formula, symmetry, case, functional, remark, result, expt.
hcp dysprosium, P6₃/mmc, -, vdW-DF2, 4f moments left out, spin moment per Dy atom 0.00 Bohr magnetons, "ordered moment = 10 μB (hcp, for Dy, approximate)"
ZnB₁₂O₁₄(OH)₁₀, P2₁/c, -, DFT (LDA), it relaxed far from the starting structure, unit-cell parameter a 11.202 Å; unit cell dimension b 8.455 Å; cell parameter along the c axis 8.538 Å; unit-cell angle β 102.00 deg, -
calcite-type vanadium borate, -, -, PBE+D3, -, spin moment per V atom 1.58 Bohr magnetons, -
Ba₂B₁₀O₁₇, P1̄, -, MS2, it relaxed far from the starting structure, formation enthalpy -2.63 eV per atom, -
spessartine garnet Mn₃Al₂Si₃O₁₂, -, -, r2SCANh, -, unit-cell parameter a 11.583 Å, a = 11.64 Å (garnet)
spinel germanium nitride, -, -, OFR2, -, isotropic shear modulus 168 GPa; polycrystalline elastic modulus E 407 GPa; orientation-averaged Poisson's ratio 0.210; elastic stiffness c11 380 GPa; elastic stiffness c12 161 GPa; elastic stiffness c13 161 GPa, "shear modulus = 141 GPa (γ, spinel, nanoindentation)"
C15 NbCr2, Fd-3m, -, revPBE, -, isotropic shear modulus 63.6 GPa; polycrystalline elastic modulus E 174 GPa; orientation-averaged Poisson's ratio 0.368; elastic stiffness c11 295 GPa; elastic stiffness c12 183 GPa; elastic stiffness c13 183 GPa, "shear modulus = 79.6 GPa (experiment quoted from Chu et al. 1995), Young's modulus = 214.8 GPa (experiment quoted from Thoma et al. 1997), Poisson's ratio = 0.34 (experiment quoted from Chu et al. 1995)"
niobium iron antimonide half-Heusler, -, -, vdW-DF3-opt2, -, unit-cell parameter a 5.922 Å, "a = 5.956 Å (300 K, powder XRD)"
CZTS, I4̄, -, PBE0, -, volume 20.2 Å3/atom, "volume = 20.02 Å³/atom (293 K, diffraction)"
defect chalcopyrite cadmium thiogallate, -, -, DFT (r2SCAN), -, unit-cell parameter a 5.599 Å; cell parameter along the c axis 10.204 Å, "a = 5.576, c = 10.074 Å (diffraction)"
lead germanate, P3, -, r2SCAN+rVV10, -, volume 16.7 Å3/atom, "volume = 16.95 Å³/atom (298 K, diffraction)"
ruthenium, -, -, SCAN, -, longitudinal sound speed c_l 7.17 km s⁻¹; transverse sound speed c_T 4.16 km s⁻¹; T_D 579 K, "longitudinal speed of sound = 6530 m/s (hcp, 293 K), transverse speed of sound = 3668 m/s (polycrystal, 293 K), Debye temperature = 600 K (hexagonal)"
stibnite antimony trisulfide, Pnma, -, HSEsol, -, elastic stiffness c33 48.0 GPa; elastic stiffness c44 32.4 GPa; elastic stiffness c66 9.4 GPa, -
defect chalcopyrite mercury thiogallate, -, structure from r2SCAN relaxation, G0W0 from HSE06, -, theoretical E_g (direct) 3.21 eV, "smallest direct gap = 2.84 eV (thiogallate, 300 K, optical)"
rock-salt YS, Fm-3m, -, rev-vdW-DF2, -, longitudinal sound speed c_l 5.78 km s⁻¹; transverse sound speed c_T 3.08 km s⁻¹; T_D 346 K, "longitudinal speed of sound = 5794 m/s (NaCl type, polycrystal), transverse speed of sound = 3.181 km/s (single crystal, isotropic average of ultrasonic single-crystal elastic constants), Debye temperature = 387 K (NaCl structure, from elastic constants)"
Tl, P63/mmc, -, DFT-PBEsol, -, bulk modulus B_0 37 GPa, bulk modulus = 36.6 GPa (isothermal)